DFT results

Calculations on ScRuCo2C [P4/mmm] (+2% biaxial strain in the (001) plane) with optB88-vdW yield a magnetization M of 0.2 μ_B/atom.

With HSE06, we obtain for trigonal Sr<sub>3</sub>OSe<sub>2</sub> [P-3m1] an atomic volume of 26 Å³ per atom.

With r2SCAN, we obtain for trigonal CsZnBiF<sub>6</sub> [P312] (-1% biaxial strain in the (10-10) plane) a strain energy of 0.284 meV/atom and a half-trace of the in-plane stress tensor (compression negative) of -0.221 GPa.

With r2SCAN, we obtain for CrB-type CaSi [Cmcm] (-2% uniaxial strain along [100]) a room-temperature resistivity of 32 μΩ cm. Measurements on unstrained CaSi (Cmcm) find a resistivity of 282 μΩ cm (polycrystal, 273 K).

With PET-OMat-S (machine-learned potential), we obtain for rhombohedral ordered MgSe<sub>0.5</sub>Te<sub>0.5</sub> [R3m] (remark: without LO-TO splitting) a top zone-centre optical mode of 287 1/cm.

With r2SCAN, we obtain for monoclinic Cd<sub>2</sub>Zn<sub>2</sub>SeS<sub>3</sub> [C2] (remark: without LO-TO splitting) a top zone-centre optical mode of 308 1/cm.

With LDA, we obtain for scheelite-type CaMoO4 [I41/a] (+2% uniaxial strain along [001], other dimensions held) a calculated band gap of 3.2 eV. Experimentally, unstrained CaMoO4 (I41/a) has a band gap of 3.87 eV (powder, optical band gap).

With GW (G₀W₀@r2SCAN), we obtain for monoclinic AlSiP [Cm] a calculated band gap of 1.7 eV.

Calculations on monoclinic yttrium(III) oxide [C2/m] with PBEsol yield a minimum optical phonon frequency ω<sub>min</sub> at the Γ point (imaginary modes negative) of 90.35 1/cm.

Calculations on orthorhombic ordered HgSe<sub>0.2</sub>Te<sub>0.8</sub> [Imm2] with SCAN+rVV10 yield a calculated band gap of 0.0 eV.

With PBEsol+D3(BJ)+SOC, we obtain for HfTeF2 [R3m] an atomic volume of 16 Å³ per atom.

With SG4, we obtain for orthorhombic Cd<sub>2</sub>Al [Cmmm] a calculated band gap of 0.0 eV.

With EAM (force field), we obtain for orthorhombic NiAgCu<sub>3</sub> [Imm2] (-1.5% biaxial strain in the (001) plane) a minimum optical phonon frequency ω<sub>min</sub> at the Γ point (imaginary modes negative) of 85.68 1/cm.

Calculations on hexagonal MnCoGe [P6<sub>3</sub>/mmc] (+1.6% biaxial strain in the (10-10) plane) with HSE06 yield an atomic volume of 14 Å³ per atom.

Calculations on rhombohedral InNiF<sub>6</sub> [R-3] with r2SCAN yield a maximum spin magnetic moment on a single atom of 2.248 μ_B.

Calculations on rutile-type zirconium oxide (at 6 GPa) with HSE06 yield a calculated band gap of 5.2 eV. In the lab, ZrO2 (P21/c) at ambient pressure shows a band gap of 5.5 eV.